First-principles data

crystal, symmetry, system, theory, remark, result, measured
WP2, Cmc21, +3.6% shear strain between [100] and [001], LAK, -, density of states within about 0.2 eV of the Fermi energy 0.166 states/eV per atom, -
S8O (octasulfur monoxide), Pca2_1, under an applied pressure of 8 GPa, r2SCAN+D3(BJ), -, unit-cell parameter a 11.94 Å; cell parameter along the b axis 7.510 Å; lattice constant c 7.066 Å; ρ 2.856 g/cm^3; nearest-neighbor distance averaged over all atoms 1.882 Å; shortest center-to-vertex distance in the S coordination polyhedron 1.485 Å, "S8O (Pca21): a = 13.197, b = 7.973, c = 8.096 Å (diffraction, on the paper's own axes); S8O (Pca21) at ambient pressure: density = 2.13 g/cm³"
Cs2MgBr2Cl2, I4/mmm, -, HSE06, -, unit-cell parameter a 5.191 Å; lattice constant c 17.79 Å; ρ 3.608 g/cm^3; nearest-neighbor distance averaged over all atoms 2.898 Å, -
Ta5MoSi2, P-4m2, -, LDA, -, calculated band gap 0.00 eV, -
Sn2Pb5Si, Pmm2, -, PET-OMat-S (machine-learned potential), -, average volume per atom 38.4 Å^3/atom, -
Nb2TiSe6, C2/m, -, rev-vdW-DF2, doubtful: it includes the strain energy of another functional's geometry, formation energy from the elements -0.94 eV atom⁻¹, -
VKSe2O8, C2/m, -, HSE06, -, maximum local spin moment 1.850 μB, -
AlAs (aluminum arsenide), -, (001) plane strained biaxially by -1%, HSE06@PBE, -, calculated band gap 2.01 eV, "unstrained AlAs (cubic, F-43m): band gap = 2.16 eV (indirect)"